Simulation summary

Task: estimate the r²SCAN+rVV10 result for PbGeBr2Cl2 (P1).
Answer: static dielectric constant 15.1

Experiment gives MoS2 (2H, P63/mmc) a static permittivity of 15.4 (in the basal plane, infrared reflectivity).
Q: What does r²SCAN+rVV10 give for 3R-MoS2?
A: The static dielectric constant is 11.9.

Task: estimate the r²SCAN+rVV10 result for LiEr3SiS7 (P6_3).
Answer: static dielectric constant 14.9

Q: What does r2SCAN meta-GGA give for Sr2IrTaO6 (P2_1/c)?
A: The static dielectric constant is 19.1.

As measured, NaTaO3 (Pnma) has a static permittivity of 113.8 (polycrystal, microwave measurement at 3.52 GHz).
Q: What does r2SCAN meta-GGA give for NaTaO3 (Fd-3m)?
A: The static dielectric constant is 107.5.

Q: What does r2SCAN meta-GGA give for LiCa2AuP2 (Pnma)?
A: The static dielectric constant is 28.3.

Q: What does r2SCAN meta-GGA give for DyBO3 (P2_12_12_1)?
A: The static dielectric constant is 10.1.

Task: estimate the r2SCAN meta-GGA result for Be2VO3F3 (P2_1).
Answer: static dielectric constant 5.3

Task: estimate the r2SCAN meta-GGA result for wolframite-type ScTaO4 (P2/c).
Answer: static dielectric constant 22.3

Q: What does r²SCAN+rVV10 give for Cs2Ga18Se19 (P-6)?
A: The static dielectric constant is 7.1.

Task: estimate the r2SCAN meta-GGA result for Lu3In3SiF22 (R-3).
Answer: static dielectric constant 5.5

Task: estimate the r²SCAN+rVV10 result for GeBr2 (P-3m1).
Answer: static dielectric constant 115.4